At the HSE06 hybrid DFT level, Nb4Ti3Mo2 in #164 (cell parameters taken from Nb4W3Mo2) shows a calculated bandgap energy of 0.00 eV. Experimentally, unstrained MnCo2Al (Fm-3m) has a saturation moment per atom of 1 μB. At the DFT (PBEsol) level, MnCo2Al in #225 (biaxial ε∥ = -1.2%, (111) plane) shows a net spin moment of 1.00 Bohr magnetons per atom. At the HISS level, Nb2Pd in #140 shows a calculated bandgap energy of 0.00 eV. In the lab, MgTe (F-43m) shows a band gap of 3.6 eV. According to r2SCAN meta-GGA, zinc blende magnesium telluride has a calculated lowest direct bandgap of 3.101 eV. At the HSE06 hybrid DFT level, ScRh3B2 in #191 shows an elastic tensor component C33 of 362.3 GPa, an elastic tensor component C44 of 127.9 GPa, a Poisson's ratio (Voigt–Reuss–Hill average) of 0.289, a longitudinal acoustic velocity (polycrystalline average) of 6.908 km s⁻¹, a vt (polycrystal) of 3.760 km s⁻¹ and a Debye temperature from elastic constants of 539.6 K. At the HSE06 hybrid DFT level, V8Au in #139 (biaxial ε∥ = -1%, (001) plane) shows a density of states within about 0.2 eV of the Fermi energy of 0.693 states/eV per atom, a strain energy of 2.505 meV per atom and an average in-plane stress (σxx + σyy)/2 (tensile > 0) of -3.034 GPa. At the r2SCANh+SOC level, In3Al3As2Sb4 in #156 shows a calculated bandgap energy of 0.18 eV. Experiment gives Ba2BiInS5 (Cmc21) a volume of 27.36 Å³/atom (293 K, diffraction). According to HSE06 hybrid DFT, Ba2BiInS5 in #36 has a mean atomic volume of 27.6 Å³/atom. When unstrained Si2N2O (Cmc21) is measured, the refractive index is 1.855 (at 589 nm, middle principal value). At the HSE06+BSE level, sinoite (disilicon dinitride oxide) (ε = -1.5% along [001], all other strain components zero) shows a lowest direct exciton binding energy of 0.520 eV and a BSE refractive index at 589 nm of 1.870. At the r2SCAN meta-GGA level, YAuZnAl2 in #107 shows a ρ × λ parallel to the c axis of 14.40 10⁻¹⁶ Ω m². Measurements on SnO (P4/nmm) find a volume of 18.13 Å³/atom (296 K, diffraction). At the r2SCAN meta-GGA level, tin monoxide in #225 shows a mean atomic volume of 16.4 Å³/atom. At the DFT (PBEsol) level, Cu5In in P2/m (remark: doubtful: it relaxed to a cell whose proportions differ from the given one's by over 8%) shows a mean atomic volume of 12.9 Å³/atom. At the MS-B86bl level, GaAl2PSb2 in #156 (biaxial ε∥ = +1.2%, (0001) plane) shows a calculated bandgap energy of 0.00 eV. According to MACE-MPA-0 (machine-learned potential), Ba2ZrSnO6 in #225 has a min. optical phonon freq. at Γ (imag. as negative) of 41.76 cm⁻¹. At the r2SCAN meta-GGA level, V3Fe in #223 (biaxial ε∥ = -2.25%, (001) plane) shows a density of states within about 0.2 eV of the Fermi energy of 0.752 states/eV per atom, a strain energy of 19.92 meV per atom and an average in-plane stress (σxx + σyy)/2 (tensile > 0) of -12.02 GPa. At the DFT (PBEsol) level, Sc2TiGaO in #123 shows a min. optical phonon freq. at Γ (imag. as negative) of 128.6 cm⁻¹. According to PET-MAD-S 1.6 (machine-learned potential), Ba2Ag2AsBi in #187 has an isotropic shear modulus μ (Hill approximation) of 25.95 GPa, a Young's modulus (Voigt–Reuss–Hill average) of 64.43 GPa, an elastic tensor component C11 of 90.91 GPa, an elastic tensor component C12 of 32.93 GPa, an elastic tensor component C13 of 21.48 GPa and an elastic tensor component C33 of 55.22 GPa. According to PET-OMat-S (machine-learned potential), AuMg5 in #189 (remark: without LO-TO splitting) has a maximum zone-center phonon frequency (no LO-TO splitting) of 278 cm⁻¹. At the DFT-LDA level, Sr2NiAl2Ga in #187 shows a density of states within about 0.2 eV of the Fermi energy of 0.731 states/eV per atom. According to mTASK, Ga4AlP5 in #82 has an orientationally averaged effective hole mass (harmonic average) of 0.270 mₑ. In the lab, unstrained MgCO3 (calcite type, R-3c) shows a refractive index of 1.634 (geometric mean of ordinary (twice) and extraordinary indices). According to HSE06+BSE, magnesite (MgCO3) in R-3c (-3% uniaxial strain along [1-100]) has a lowest direct exciton binding energy of 3.349 eV, a photon energy of the first optically allowed exciton resonance of 5.674 eV and a BSE refractive index at 589 nm of 1.712. As measured, S (Fddd) at ambient pressure has a volume of 25.78 Å³/atom (diffraction). At the rev-vdW-DF2 level, sulfur in #67 (under an applied pressure of 2 GPa) shows a mean atomic volume of 21.8 Å³/atom. At the DFT (PBEsol) level, NbAgRu in #194 shows a mean atomic volume of 15.8 Å³/atom. According to PET-MAD-S 1.6+D3(BJ) (machine-learned potential), RbAsTe2 in R3m has a K0 of 32 GPa. At the DFT-LDA level, InClBr2 in Cm (remark: doubtful: it includes the strain energy of another functional's geometry) shows an E_form of -1.18 eV per atom. At the DFT (PBEsol) level, Ca6SiGeO2 in #225 (remark: doubtful: the cell and its end members may not have kept one structure) shows a mixing energy relative to Ca3GeO and Ca3SiO in the Pm-3m structure of 0.024 meV per atom. At the r2SCAN meta-GGA level, Cs2MoOCl5 in #107 shows an electron band mass of 2.22 mₑ. According to HSE06 hybrid DFT, VNi6Bi in #123 (remark: without LO-TO splitting) has a maximum zone-center phonon frequency (no LO-TO splitting) of 285 cm⁻¹. At the PET-MAD-S 1.6 (machine-learned potential) level, W2ZnO4 in #227 (biaxial ε∥ = -2.25%, (111) plane) (remark: without LO-TO splitting) shows a maximum zone-center phonon frequency (no LO-TO splitting) of 718 cm⁻¹. At the HSE06 hybrid DFT level, PdAl2 in #189 shows an E_form of -0.70 eV per atom. At the HSE06 hybrid DFT level, Mg4ZnO5 in #166 (biaxial ε∥ = -0.8%, (0001) plane) shows a calculated bandgap energy of 5.37 eV. At the r2SCAN+D3(BJ)-ATM level, ZrTi2N3 in #155 shows a mean atomic volume of 10.3 Å³/atom.